Calculated properties

MgBeZn2Te4 (P3m1, #156), point defect V_Te^0 (next to 3 Mg and 1 Zn), simulation box of 32 atoms / DFT-LDA / calculated largest spacing between adjacent energy levels near the Fermi level: 1.209 eV / calculated HOMO-LUMO energy gap ΔE_HL: 1.209 eV
Zr4Zn3Al (P4/mmm, #123) / BLYP / electronic DOS in a window of about ±0.4 eV centered on the Fermi energy: 0.755 states/eV per atom
rocksalt TiC (Fm-3m, #225), point defect Ca_Ti, substitution level 1/16 / DFT (r2SCAN) / unit-cell parameter a: 4.368 angstrom / average distance from the dopant site to its 6 nearest neighbors: 2.299 angstrom / relative change in mean atomic volume: 2.841 %
Fe11Si5 (Pm-3m), Ge substituting for Si (site 2 of 3), 1 in 10 / hybrid DFT (HSE06) / electronic DOS in a window of about ±0.4 eV centered on the Fermi energy: 0.418 states/eV per atom / total spin moment m_s of the cell: 49.74 μ_B / largest single-site spin moment (m_max): 2.952 μ_B
CuPd6AuSn4 (10-10) surface (P-3m1, #164), 7.8-Å-thick slab / DFT (r2SCAN) / average nearest-neighbor distance: 2.674 angstrom / separation of the film's two opposite outermost atomic planes: 6.874 angstrom / minimum interatomic distance: 2.616 angstrom
Nb4Pt (C2/m, #12) / DFT (r2SCAN) / enthalpy of formation: -0.27 eV atom⁻¹
GeSi2 (I4_1/amd, #141), point defect H_i^0, simulation box of 30 atoms / DFT (r2SCAN) / maximum atomic displacement in the host lattice: 0.438 angstrom
CsBrF (I4/mmm) / DFT (PBEsol) / elastic stiffness constant C44: 5.06 GPa / VRH Poisson's ratio: 0.325 / polycrystalline longitudinal elastic wave velocity v_l: 2.653 km/s / speed of sound (shear waves, polycrystal): 1.352 km/s / elastic-constant Debye temperature T_D: 145.3 K
SrNi4Ga2 (101) surface (I4/mcm, #140), 7.9-Å-thick slab / hybrid DFT (HSE06) / calculated energy band gap: 0.00 eV
Ti3AlC (R-3m, #166), point defect Ni_Al, substitution level 1/7 / hybrid DFT (HSE06) / electronic DOS in a window of about ±0.4 eV centered on the Fermi energy: 0.444 states/eV per atom
TiAl3-type Pd3In / r²SCAN+D3(BJ) (remark: doubtful: the average over energy may be far from the value at the Fermi level itself, and can even change the other way) / electronic DOS in a window of about ±0.4 eV centered on the Fermi energy: 0.465 states/eV per atom
Ag2TeS2Se (Cc, #9), point defect V_Ag^0 (next to 3 S and 1 Se), 48-atom supercell, referenced to the pure elements / optB88-vdW (remark: doubtful: it includes the strain energy of another functional's geometry) / formation energy E_f: 0.89 eV
Zr2NiAsP (P6_3/mmc, #194) / BEEF-vdW / electronic DOS in a window of about ±0.2 eV centered on the Fermi energy: 0.202 states/eV per atom
wolframite-type MgWO4, point defect Lu_W, substitution level 1/8 / DFT (r2SCAN) / total spin moment m_s of the cell: 3 μ_B / largest single-site spin moment (m_max): 0.755 μ_B
HfZrIrW3 (R3m, #160) / DFT (r2SCAN) / enthalpy of formation: -0.31 eV atom⁻¹
Nb2Pt3 (Immm), (001) surface, 14.2 Å film / r²SCAN+SOC / work function Φ: 5.25 eV
Sc4SbTeSe2 (P2/m) / DFT (r2SCAN) / unit-cell parameter a: 6.931 angstrom / unit-cell edge length b: 3.992 angstrom / cell length c: 6.985 angstrom / density: 5.343 g/cc / average nearest-neighbor distance: 2.770 angstrom / β (conventional cell): 109.2 deg
Hf3Zn2Pb (P4/mmm, #123) / vdW-DF2 / electronic DOS in a window of about ±0.4 eV centered on the Fermi energy: 0.834 states/eV per atom
CsMnBiCl6 (P312), (11-20) surface, 3.4 Å film / DFT (PBEsol) / E_vac − E_CBM: 3.95 eV
CaSnO3 (R-3, #148), point defect Se_O, substitution level 1/24 / B3LYP / calculated largest spacing between adjacent energy levels near the Fermi level: 4.016 eV / calculated HOMO-LUMO energy gap ΔE_HL: 4.016 eV; vs experimental value: undoped CaSnO3 (R-3): band gap = 4.4 eV (powder, optical absorption)
Ir3Rh2 (110) surface (I4/mmm, #139), 7.6-Å-thick slab / hybrid DFT (HSE06) / electronic DOS in a window of about ±0.2 eV centered on the Fermi energy: 1.233 states/eV per atom
Ga2S2Te (I4_1md, #109), point defect Cu_Ga, substitution level 1/16 / DFT (r2SCAN) / total spin moment m_s of the cell: 2 μ_B / largest single-site spin moment (m_max): 0.399 μ_B
CuZnP2O7 (C2/c) / B1WC / largest single-site spin moment (m_max): 0.754 μ_B
SrPd2InSi (100) surface (P4/nmm, #129), 8.7-Å-thick slab / r²SCAN+SOC / work function Φ: 3.60 eV
ferroelectric RDP (RbH2PO4), point defect N_O (next to 1 H and 1 P), substitution level 1/16 / SevenNet-l3i5 (machine-learned potential) / substitution energy E_sub: 4.60 eV
tetragonal Pt3Al (P4/mbm, #127), point defect Sn_Al, substitution level 1/8 / hybrid DFT (HSE06) / electronic DOS in a window of about ±0.4 eV centered on the Fermi energy: 0.407 states/eV per atom
TiNbCAs (11-20) surface (P-6m2, #187), 4.9-Å-thick slab / DFT (PBEsol) / average nearest-neighbor distance: 2.207 angstrom / separation of the film's two opposite outermost atomic planes: 3.822 angstrom / minimum interatomic distance: 2.052 angstrom
ScNb2Rh9 (P4/mmm) / DFT (r2SCAN) / enthalpy of formation: -0.61 eV atom⁻¹
ReTe2, (001)-cut slab, about 13 Å thick, with selenium in place of the outermost tellurium / hybrid DFT (HSE06) (remark: doubtful: this k-mesh is coarse for a metal) / work function Φ: 5.13 eV
Fe13Ge3 (Pm-3m), Cr substituting for Fe (site 2 of 4), 1 in 26 / DFT (r2SCAN) (remark: doubtful) / unit-cell parameter a: 5.764 angstrom / average distance from the dopant site to its 8 nearest neighbors: 2.475 angstrom / relative change in mean atomic volume: -0.128 %
Ti2AlN MAX phase / mBEEF / electronic DOS in a window of about ±0.4 eV centered on the Fermi energy: 0.414 states/eV per atom
Zr4GaSi (I422, #97) / DFT-LDA / electronic DOS in a window of about ±0.4 eV centered on the Fermi energy: 0.874 states/eV per atom